| Formula | Space group | Case | experiment | Functional | Remark | Maximum zone-center phonon frequency (no LO-TO splitting) [1/cm] |
|---|---|---|---|---|---|---|
| scheelite CaWO<sub>4</sub> | - | at 3 GPa | CaWO4 (I41/a) at ambient pressure: highest zone-centre phonon 911 cm⁻¹ (room-temperature Raman scattering) | r2SCAN meta-GGA | without LO-TO splitting | 933 |
| HgP<sub>2</sub> | Pna2<sub>1</sub> | - | - | PET-OMAD-S (machine-learned potential) | without LO-TO splitting | 455 |
| CdHg<sub>2</sub>Zn<sub>2</sub>Te<sub>5</sub> | R3m | constrained to the MgHg<sub>2</sub>Zn<sub>2</sub>Te<sub>5</sub> lattice | - | r2SCAN meta-GGA | without LO-TO splitting | 188 |
| CaRu<sub>2</sub>Zn<sub>2</sub>B | P4/mmm | - | - | HISS | without LO-TO splitting | 525 |
| ordered Sn<sub>0.125</sub>Ge<sub>0.125</sub>Si<sub>0.75</sub> | Pmm2 | at 4 GPa | - | GFN1-xTB (tight binding) | without LO-TO splitting | 502 |
| gupeiite (Fe<sub>3</sub>Si) | - | -2.4% strain applied along the [001] axis | - | r2SCAN meta-GGA | without LO-TO splitting | 350 |
| Fe<sub>7</sub>Co | R-3m | - | - | GGA-PBEsol | without LO-TO splitting | 303 |
| zinc-blende GaSb | F-43m | +1.2% shear strain between [001] and [110] | unstrained GaSb (zinc blende, F-43m): highest zone-centre phonon 225.6 cm⁻¹ (Raman scattering) | rev-vdW-DF2 | without LO-TO splitting | 213 |
| K2NiF4-type Rb<sub>2</sub>ZnF<sub>4</sub> | I4/mmm | - | - | PET-MAD-S 1.6 (machine-learned potential) | without LO-TO splitting | 371 |
| Ba2AlNbO6 | Fm-3m | +3% uniaxial strain along [111] | - | r2SCAN meta-GGA | without LO-TO splitting | 741 |
| NaLiV<sub>2</sub>S<sub>4</sub> | P-3m1 | - | - | r2SCAN meta-GGA | without LO-TO splitting | 451 |
| K<sub>3</sub>AgCl<sub>4</sub> | Cmmm | - | - | r2SCAN meta-GGA | without LO-TO splitting | 197 |
| K5H4F | R-3m | +1.2% shear strain between [0001] and [11-20] | - | SevenNet-0 (machine-learned potential) | without LO-TO splitting | 684 |
| AgCuHgSnS<sub>4</sub> | I-4 | - | - | PET-OMat-S (machine-learned potential) | without LO-TO splitting | 311 |
| Ti<sub>2</sub>PdNi<sub>3</sub>Al<sub>2</sub> | P-4m2 | - | - | r2SCAN meta-GGA | without LO-TO splitting | 346 |
| LaYV<sub>2</sub>O<sub>8</sub> | I-4m2 | at 9 GPa | - | r2SCAN meta-GGA | without LO-TO splitting | 956 |
| Cd<sub>5</sub>S<sub>3</sub>SeTe | R3m | - | - | Stillinger-Weber (force field) | without LO-TO splitting | 367 |
| MgCd<sub>7</sub>SSe<sub>7</sub> | P3m1 | (0001) in-plane biaxial strain of -1.5%, no out-of-plane cell relaxation | - | PET-OMAD-S+D3(BJ) (machine-learned potential) | without LO-TO splitting | 323 |
| MgIn<sub>2</sub>SeS<sub>2</sub>Te | P1 | - | - | GGA-PBEsol | without LO-TO splitting | 322 |
| Au₂HgSnTe₄ | I4̄2m | - | - | GGA-PBEsol | without LO-TO splitting | 169 |
| CdHfO<sub>3</sub> | R-3 | - | - | r2SCAN meta-GGA | without LO-TO splitting | 655 |
| L12 Pt3In | Pm-3m | -0.8% biaxial strain in the (111) plane | - | r2SCAN meta-GGA | without LO-TO splitting | 187 |
| CsK3S2 | P-4m2 | - | - | PET-MAD-S 1.6 (machine-learned potential) | without LO-TO splitting | 183 |
| FeCo<sub>4</sub> | R-3m | - | - | PET-OMat-S (machine-learned potential) | without LO-TO splitting | 273 |
| Mg<sub>2</sub>Pd<sub>2</sub>Sn | Immm | - | - | GGA-PBEsol | without LO-TO splitting | 296 |
| TaPt<sub>5</sub> | Cmmm | at 8 GPa | - | EAM (force field) | without LO-TO splitting | 172 |
| TiIn<sub>3</sub>N<sub>4</sub> | Pm | - | - | GFN1-xTB (tight binding) | without LO-TO splitting | 645 |
| HfSc<sub>3</sub>In<sub>4</sub> | I4/mmm | - | - | SevenNet-l3i5 (machine-learned potential) | without LO-TO splitting | 204 |
| ScNbRu<sub>4</sub> | F-43m | - | - | r2SCAN meta-GGA | without LO-TO splitting | 297 |
| HfZrS<sub>2</sub>Se<sub>2</sub> | Cm | +3% strain along [010], no Poisson relaxation | - | HSE06+D3 | without LO-TO splitting | 305 |
| γ-TiAl | - | -1% strain applied along the [001] axis | - | DFT-LDA | without LO-TO splitting | 322 |
| RaCu2Cl6 | Immm | - | - | r2SCAN meta-GGA | doubtful: it relaxed to a cell whose proportions differ from the given one's by over 8%; without LO-TO splitting | 365 |